DFT results

As measured, K2Mg(CO3)2 (R-3m) has a = 5.155, c = 17.31 Å (298 K, synchrotron powder XRD). AM05 predicts that potassium magnesium carbonate (K2Mg(CO3)2) [R-3m] has an a-axis lattice constant of 5.175 Å and a c-axis length of 17.571 Å.